DFT results

At the PBEsol level, CdMnTe$_{2}$ (#8) (-1.5% biaxial strain parallel to (001)) shows a unit cell dimension a of 7.584 Å, a b of 4.446 Å, a c lattice constant of 7.828 Å, a ρ of 5.619 g/cm³, a mean NN distance of 2.690 Å and a minimum distance from Cd to its nearest neighbors of 2.778 Å.
At the rev-vdW-DF2 level, CPbSeTi (#160) (-1.5% biaxial strain parallel to (0001)) shows a unit cell dimension a of 3.741 Å, a c lattice constant of 23.85 Å, a ρ of 5.963 g/cm³, a mean NN distance of 2.156 Å, a minimum distance from Ti to its nearest neighbors of 1.851 Å and a first-shell Ti bond distance (max.) of 1.851 Å.
At the LDA level, MoN$_{2}$Nb (#164) (at a pressure of 10 GPa) shows a unit cell dimension a of 2.854 Å, a c lattice constant of 11.09 Å, a ρ of 9.208 g/cm³, a mean NN distance of 2.142 Å, a minimum distance from Mo to its nearest neighbors of 2.136 Å and a first-shell Mo bond distance (max.) of 2.147 Å.
At the PBE level, Pt$_{2}$Si$_{3}$ (#194) (+0.8% biaxial strain parallel to (0001)) shows a unit cell dimension a of 3.971 Å, a c lattice constant of 12.04 Å, a ρ of 9.579 g/cm³, a mean NN distance of 2.488 Å, a minimum distance from Pt to its nearest neighbors of 2.443 Å and a first-shell Pt bond distance (max.) of 2.731 Å. Measurements on Pt2Si3 (P63/mmc) find a = 3.841, c = 11.924 Å (film, X-ray diffraction).
According to PBEsol, Si2VMo2N5 (R3m) (+0.75% uniaxial strain along [0001]) has a unit cell dimension a of 2.752 Å, a c lattice constant of 40.15 Å, a ρ of 6.981 g/cm³, a mean NN distance of 1.979 Å, a minimum distance from V to its nearest neighbors of 2.060 Å and a first-shell V bond distance (max.) of 2.233 Å.
According to r²SCAN, HfO$_{8}$Ti$_{2}$W (#6) (uniaxially strained by -1.5% along [100]) has a unit cell dimension a of 4.651 Å, a b of 3.023 Å, a c lattice constant of 9.526 Å, a ρ of 7.266 g/cm³, a mean NN distance of 1.966 Å and a minimum distance from W to its nearest neighbors of 1.889 Å.
At the PBE level, FeMnNi$_{9}$Pt (#156) shows a unit cell dimension a of 5.082 Å, a c lattice constant of 6.229 Å, a ρ of 9.940 g/cm³ and a mean NN distance of 2.502 Å.
According to PBE+U, BiNiPbO5 (C2/m) has a unit cell dimension a of 11.48 Å, a b of 5.783 Å, a c lattice constant of 6.845 Å and an interaxial angle β in the conventional cell of 96.50 °.
According to PBEsol, beta-O$_{7}$V$_{2}$Zn$_{2}$ (+3% biaxial strain parallel to (010)) has a unit cell dimension a of 6.631 Å, a b of 8.187 Å, a c lattice constant of 5.133 Å, a ρ of 4.237 g/cm³, a mean NN distance of 1.769 Å and a minimum distance from Zn to its nearest neighbors of 1.994 Å.
At the PBEsol level, C$_{5}$WZr$_{4}$ (#166) (uniaxially strained by +3% along [0001]) shows a unit cell dimension a of 3.226 Å, a c lattice constant of 41.04 Å, a ρ of 8.199 g/cm³, a mean NN distance of 2.292 Å, a minimum distance from W to its nearest neighbors of 2.222 Å and a first-shell W bond distance (max.) of 2.222 Å.
At the PBEsol level, AlCuF$_{8}$K$_{4}$ (#12) shows a unit cell dimension a of 14.01 Å, a b of 3.825 Å, a c lattice constant of 8.564 Å, a ρ of 3.040 g/cm³, a mean NN distance of 2.121 Å and an interaxial angle β in the conventional cell of 108.2 °.
According to r²SCAN, ordered ZnSn$_{0.5}$Si$_{0.5}$O$_{3}$ (#146) (-2.4% biaxial strain parallel to (0001)) has a unit cell dimension a of 4.940 Å, a c lattice constant of 13.95 Å, a ρ of 6.315 g/cm³, a mean NN distance of 1.852 Å, a minimum distance from Sn to its nearest neighbors of 1.994 Å and a first-shell Sn bond distance (max.) of 2.073 Å.
According to PBEsol, NiMn (P4/mmm) (+1.5% uniaxial strain along [001]) has a unit cell dimension a of 2.465 Å, a c lattice constant of 3.626 Å, a ρ of 8.564 g/cm³, a mean NN distance of 2.465 Å, a minimum distance from Ni to its nearest neighbors of 2.465 Å and a first-shell Ni bond distance (max.) of 2.515 Å. Measurements on unstrained NiMn (L1_0, P4/mmm) find a = 2.6, c = 3.55 Å (small primitive tetragonal cell).
According to PBEsol, FeNiPdPt (#10) has a unit cell dimension a of 4.510 Å, a b of 2.687 Å, a c lattice constant of 4.525 Å, a ρ of 13.19 g/cm³, a mean NN distance of 2.625 Å and an interaxial angle β in the conventional cell of 107.2 °.
According to PBEsol, GeNb$_{3}$ (#221) has a unit cell dimension a of 4.051 Å, a ρ of 8.773 g/cm³ and a mean NN distance of 2.865 Å. Experiment gives GeNb3 (β-W type, Pm-3n) a density of 8.47 g/cm³ (X-ray density).
At the PBE level, double perovskite La$_{2}$MgO$_{6}$Ti (+3% biaxial strain parallel to (001)) shows a unit cell dimension a of 5.747 Å, a b of 5.822 Å, a c lattice constant of 9.644 Å, a ρ of 5.713 g/cm³, a mean NN distance of 2.092 Å and a minimum distance from Ti to its nearest neighbors of 1.965 Å. When La2MgO6Ti (P21/c) is measured, a = 5.564 Å (powder XRD, on the paper's own axes).
According to r²SCAN, CNNbTa (#25) (uniaxially strained by +1% along [010]) has a unit cell dimension a of 2.862 Å, a b of 3.037 Å, a c lattice constant of 5.167 Å, a ρ of 11.09 g/cm³, a mean NN distance of 2.241 Å and a minimum distance from Nb to its nearest neighbors of 2.237 Å.
At the PBE+U level, CrCuF$_{6}$Li (#102) shows a unit cell dimension a of 4.662 Å and a c lattice constant of 9.366 Å.
At the r²SCAN level, Ba$_{4}$O$_{15}$PbTi$_{5}$ (#123) (uniaxially strained by -0.5% along [110]) shows a unit cell dimension a of 3.979 Å, a c lattice constant of 19.95 Å, a ρ of 6.497 g/cm³, a mean NN distance of 2.150 Å, a minimum distance from Ti to its nearest neighbors of 1.951 Å and a first-shell Ti bond distance (max.) of 2.009 Å.
According to PBEsol, TiCoGe (P-62m) (+0.8% biaxial strain in the (0001) plane) has a unit cell dimension a of 6.136 Å, a c lattice constant of 3.685 Å, a ρ of 7.438 g/cm³, a mean NN distance of 2.444 Å, a minimum distance from Ti to its nearest neighbors of 2.592 Å and a first-shell Ti bond distance (max.) of 3.158 Å. Experiment gives unstrained TiCoGe (Fe2P type, hexagonal, P-62m) a = 6.222, c = 3.727 Å (X-ray diffraction).
According to PBEsol, NbSe$_{5}$Ta (#38) (at a pressure of 1.5 GPa) has a unit cell dimension a of 4.934 Å, a b of 5.070 Å, a c lattice constant of 15.07 Å, a ρ of 5.888 g/cm³, a mean NN distance of 2.478 Å and a minimum distance from Se to its nearest neighbors of 2.444 Å.
At the PBE level, ordered Ge$_{0.375}$Si$_{0.625}$ (#156) shows a unit cell dimension a of 3.919 Å, a c lattice constant of 12.95 Å, a ρ of 3.454 g/cm³ and a mean NN distance of 2.404 Å.
According to PBEsol, alpha-cristobalite O$_{2}$Si (#92) (+1.2% biaxial strain parallel to (001)) has a unit cell dimension a of 5.107 Å, a c lattice constant of 7.072 Å, a ρ of 2.163 g/cm³, a mean NN distance of 1.619 Å, a minimum distance from Si to its nearest neighbors of 1.619 Å and a first-shell Si bond distance (max.) of 1.620 Å. Experiment gives unstrained O2Si (P41212) a = 4.978, c = 6.948 Å (single crystal, single-crystal X-ray diffraction). Experiment gives unstrained O2Si (cristobalite, P41212) a density of 2.26 g/cm³ (X-ray density, phase in fly ash sintered at 1200 C, X-ray diffraction).
At the PBE level, Mn$_{3}$S$_{4}$ (#227) (+2.4% biaxial strain parallel to (111)) shows a unit cell dimension a of 10.09 Å, a ρ of 3.793 g/cm³, a mean NN distance of 2.365 Å, a minimum distance from S to its nearest neighbors of 2.325 Å and a first-shell S bond distance (max.) of 2.450 Å.